| Formula | Space group | Case | Functional | Result | experimental value |
|---|---|---|---|---|---|
| rhombohedral NaN₃ | - | - | HSE06@PBE | computed band gap 5.29 eV | - |
| TaHfC₂ | P4/mmm, No. 123 | 1/1 superlattice | DFT (r2SCAN) | bulk modulus 291 GPa | - |
| rock-salt MgSe | Fm-3m | +5.4% shear strain between [110] and [001] | DFT-PBEsol | polycrystalline longitudinal sound velocity 5.410 km/s; polycrystalline transverse sound velocity 3.229 km/s; Debye temperature Θ_D from the average sound velocity 390.6 K | - |
| Ti | P6/mmm, No. 191 | - | DFT (LDA) | density of states within about 0.2 eV of the Fermi energy 1.006 states/eV per atom; average band velocity magnitude at E_F 2.339 10⁵ m/s | - |
| scheelite-type KTcO4 | I41/a | - | SevenNet-0 (machine-learned potential) | volume 18.3 Å³ per atom | volume 16.99 Å³/atom (diffraction) |
| LiBi | P4/mmm | - | PET-OMAD-S (machine-learned potential) | c44 9.68 GPa; Poisson's ratio from the Hill-averaged bulk and shear moduli 0.325; polycrystalline longitudinal sound velocity 2.731 km/s; polycrystalline transverse sound velocity 1.392 km/s; Debye temperature Θ_D from the average sound velocity 163.1 K | Debye temperature 133 K (calorimetric, T^3 term of low-temperature heat capacity in 1 kOe) |
| W₃SnO₈ | Immm, No. 71 | - | DFT-PBE | density of states within about 0.4 eV of the Fermi energy 0.446 states/eV per atom | - |
| delta-TiH₂ | Fm3̄m, No. 225 | +2% biaxial strain parallel to (001) | DFT (r2SCAN) | c-axis resistivity–mean free path product 14.37 10⁻¹⁶ Ω m²; strain energy -3.563 meV per atom; average of the two in-plane principal stresses (tension taken as positive) -1.071 GPa | - |